Calculated properties

r2SCAN+rVV10 predicts that ZnNbOCl4 in Cm (remark: without LO-TO splitting) has an ω_max(Γ) of 390 cm⁻¹.

r²SCAN gives orthorhombic Ba2SiO4 in Pnma (remark: without LO-TO splitting) an ω_max(Γ) of 933 cm⁻¹. Experimentally, Ba2SiO4 (Pnma) has a highest zone-centre phonon of 910 cm⁻¹ (powder, Raman).

r²SCAN predicts that Na3YF6 in R3 (remark: without LO-TO splitting) has an ω_max(Γ) of 458 cm⁻¹.

r²SCAN predicts that defect chalcopyrite HgGa2Se4 (remark: without LO-TO splitting) has an ω_max(Γ) of 255 cm⁻¹.

r²SCAN gives ZnHfF6 in #148 (remark: without LO-TO splitting) an ω_max(Γ) of 652 cm⁻¹.

HSE06 predicts that PbBiO2Br in #63 (remark: without LO-TO splitting) has an ω_max(Γ) of 538 cm⁻¹.

r2SCAN+rVV10 gives BiCdO2I in Cmcm (remark: without LO-TO splitting) an ω_max(Γ) of 552 cm⁻¹.

HSE06 gives K2Pt(CN)4 in P21/c (remark: without LO-TO splitting) an ω_max(Γ) of 2266 cm⁻¹.